Li2TaNbO6 [R3], +1.5% biaxial strain in the (0001) plane | HSE06@PBE | calculated minimum vertical band gap: 5.426 eV
In5AlAs6 [P-4m2], on the lattice of In5AlP6 | hybrid DFT (HSE06) | calculated minimum vertical band gap: 1.467 eV
wurtzite CdTe | HSE03 | calculated minimum vertical band gap: 1.412 eV; vs measured: CdTe (P63mc): band gap 1.47 eV (film, UV-Vis absorption)
zinc-blende GeC [F-43m] | DFT (LDA) | calculated minimum vertical band gap: 3.467 eV